NbRu3 (I4/mmm) / PET-OMat-S (machine-learned potential) / volume: 14.9 Å³ per atom
RhTi3 (Pm-3m) / DFT (r2SCAN) / volume: 15.9 Å³ per atom
CoRhTa (P63/mmc), under biaxial strain of +3% in the (0001) plane / DFT-PBEsol / volume: 14.1 Å³ per atom
TiCo3 (R-3m) / MACE-MPA-0 (machine-learned potential) / volume: 11.7 Å³ per atom [measured: TiCo3 (Pm-3m): volume = 11.80 Å³/atom (diffraction)]